Mg2PdAg (P4/mmm) / r²SCAN+rVV10 / cell volume per atom: 17 A^3/atom
Li2Lu2Cu2P3 (R-3m) / r2SCAN meta-GGA / magnetization M: 0.0 Bohr magnetons per atom
NdMg5Ni (Cmcm) / r2SCAN meta-GGA (remark: 4f levels left out) / theoretical E_g: 0.0 eV
vacancy (CN = 4 site) neighboring Sn and Al (Y2O3 host, Δμ(O) = −3 eV) / VASP (PBEsol, Makov-Payne) / thermal trap depth of the first electron: 2.52 eV / photoionization energy of the first trapped electron: 3.83 eV
10^19.86 cm⁻³ As-doped ZnTe from growth at 1000 °C and anion share 0.5 / our DFT code (r²SCAN) / log10 of the free hole concentration p in cm⁻³: 19.86 / log₁₀ of the charge carried by compensating defects in e per cm³: 14.26 / solid solubility as log10(atoms/cm³): 20.23 / chemical potential excess over saturation: -0.208 eV
Si: silicon with 1 B and 3 N added, and 3 Si removed, structure 5ef66b / our DFT code (PBEsol) / ΔE vs. initial structure: 0.45 eV
Li2CdPb (F-43m) / r2SCAN meta-GGA / cell volume per atom: 21 A^3/atom [observed: volume 19.97 Å³/atom (diffraction)]
Ba3Mg6Bi5Sb (P3m1) / a search for surface states (r²SCAN) / theoretical energy gap at the crystal face: 1.07 eV
ScMnAs (P-62m) / r2SCAN meta-GGA / cell volume per atom: 17 A^3/atom
LaUTe2 (P4/mmm) / r2SCAN meta-GGA / magnetization M: 0.0 Bohr magnetons per atom
HgTa2O6 (P-31m) / r²SCAN+rVV10 / density ρ: 9.39 g/cm3 / cohesive energy per atom: 6.34 eV/atom
HfO2: monoclinic HfO2 with 1 Al and 1 N added, and 1 Hf and 2 O removed, in charge state −2, structure 78ae82 / our DFT code (PBEsol) / ΔE vs. initial structure: -0.28 eV
Zr6Ir7Ga16 (Fm-3m), interstitial hydrogen / r2SCAN meta-GGA / interstitial hydrogen binding energy: 0.99 eV / effective volume of one added hydrogen atom: -0.8 Å^3 / ΔM_tot of the cell on adding one H atom: 0.00 μ_B
NdCoAl4 (Pmma) / r2SCAN meta-GGA / density ρ: 4.91 g/cm3 / formation energy ΔE_cp relative to the most competing phases: -2 meV atom⁻¹ / DOS at E_F: 0.25 per eV per atom
FeOF (Pmmn) / r²SCAN+rVV10 / magnetization M: 0.0 Bohr magnetons per atom
TaO(AsO4) (P4/n) / DFT (PBEsol) / heat of formation: -2.1 eV/atom
Ba3Gd4O9 (R3) / r2SCAN meta-GGA / theoretical smallest valence-to-conduction band separation at the same k-point: 3.50 eV
Er3Pt4 (R-3), (41-50) surface / r2SCAN meta-GGA / workfunction: 3.6 eV
ThNI (P4/nmm), (001) face / r²SCAN+rVV10 / semilocal IP: 6.18 eV / electron affinity (semilocal DFT): 3.14 eV
AcIr4B4 (P-1), interstitial hydrogen / r2SCAN meta-GGA / interstitial hydrogen binding energy: -0.43 eV / effective volume of one added hydrogen atom: 2.0 Å^3 / ΔM_tot of the cell on adding one H atom: 0.00 μ_B
O3-NaCoO2 (R-3m), (10-14) surface, no spin / r2SCAN meta-GGA / VBM depth below vacuum: 3.7 eV
Rb5GdO4 (P2_1/m) / r2SCAN meta-GGA (remark: the magnetic order is undecided) / largest site-resolved magnetic moment: 6.81 μ_B / J_s: 0.35 T / energy of the lowest non-ferromagnetic order relative to the ferromagnetic state: 0.0 meV per magnetic atom
Pt3PbH (Pm-3m) / r²SCAN+rVV10 / heat of formation: 0.1 eV/atom
Ta2NbCl7 (I4/m), interstitial hydrogen / r²SCAN+rVV10, against HSE06's band edges / donor ionization energy ΔE_D from the conduction band edge: 0.64 eV / trap depth of the deepest defect level, relative to the nearest band edge: 0.64 eV
ordered SrBr1.5Cl0.5 (Pn-3m) / r²SCAN+rVV10 / theoretical E_g: 5.0 eV
Th2InAs (P4/mmm) / r2SCAN meta-GGA / cell volume per atom: 30 A^3/atom
CuGaS2, doped with 10^19 cm⁻³ Cd and 10^19.1 cm⁻³ Ge, grown at 600 °C with anion share 0.1 and copper share 0.9 / VASP (PBEsol) / log10 of the free hole concentration p in cm⁻³: 18.58 / log₁₀ of the charge carried by compensating defects in e per cm³: 19.01 / chemical potential excess over saturation: 0.518 eV
HfTiGa3Sb (Cmcm) / r2SCAN meta-GGA / bulk modulus K: 109 GPa
Lu2AcCu3Si3 (P-6m2) / r2SCAN meta-GGA / heat of formation: -0.7 eV/atom
YHSe (P4/nmm), NM calculation / r²SCAN+rVV10 / density ρ: 5.60 g/cm3 / cohesive energy per atom: 4.72 eV/atom
magnesium-doped CuAlO2 with a dopant concentration of 10^20.1 cm⁻³, annealed at 500 °C after growth at 500 °C, an anion share of 1, a copper share of 0.5 and a hydrogen partial pressure of 10^−2 bar / VASP (PBEsol) (remark: hydrogen from H2 or its compound with the anion, whichever gives it the lower chemical potential; an upper limit) / log₁₀ of the charge carried by compensating defects in e per cm³: 12
LiBi3O6 (R3) / r²SCAN+rVV10 / cell volume per atom: 14 A^3/atom